{"formula": "ordered GeS0.5Se0.5", "sg": "P21/m", "case": "-1.5% strain applied along the [010] axis", "experiment": "unstrained GeS0.5Se0.5 (alloy, Pnma): smallest direct gap = 1.38 eV (polarised absorption and photoreflectance)", "xc": "GW (G0W0@PBE)", "calculated minimum vertical band gap [eV]": 1.333}
{"formula": "Li8ZrO6 (lithium zirconium oxide)", "sg": "R-3", "xc": "HSE06@PBE", "calculated minimum vertical band gap [eV]": 7.234}
{"formula": "W2MoO9 (tungsten molybdenum oxide)", "sg": "P4/mmm", "xc": "DFT (r2SCAN)", "calculated minimum vertical band gap [eV]": 0.885}
{"formula": "ordered Ge0.5Si0.5O2", "sg": "C2", "case": "uniaxial ε_[001] = -4.5%, ε_⊥ = 0", "xc": "DFT (r2SCAN)", "calculated minimum vertical band gap [eV]": 4.947}
{"formula": "TiSiO4", "sg": "F-43m", "xc": "HSEsol", "calculated minimum vertical band gap [eV]": 6.093}
{"formula": "SbNbO4", "sg": "P21/c", "case": "P21/c symmetry prior to optimization", "experiment": "SbNbO4 (Pna21): band gap = 3.12 eV (powder)", "xc": "GLLB-SC", "calculated minimum vertical band gap [eV]": 3.664}
{"formula": "Pt2HfSSe5", "case": "nanosheet, uniaxial strain of +2% parallel to the shortest primitive vector, no Poisson relaxation", "xc": "PW91", "calculated minimum vertical band gap [eV]": 1.121}
{"formula": "4H-GeC", "case": "P63mc configuration 2 prior to optimization", "xc": "DFT-PBEsol", "calculated minimum vertical band gap [eV]": 3.110}
{"formula": "CaCdF4", "sg": "R-3m", "case": "+0.75% biaxial strain in the (10-10) plane", "xc": "HSE06@PBE", "calculated minimum vertical band gap [eV]": 6.553}
{"formula": "LiInO2 (lithium indium oxide)", "sg": "I41/amd", "case": "at 5 GPa", "xc": "PBEsol+D3(BJ)", "calculated minimum vertical band gap [eV]": 2.576}
{"formula": "NaBBr4", "sg": "Cmcm", "xc": "HSE06@PBE", "calculated minimum vertical band gap [eV]": 5.774}
{"formula": "SiZr3O8", "sg": "Pmm2", "xc": "WC", "calculated minimum vertical band gap [eV]": 2.637}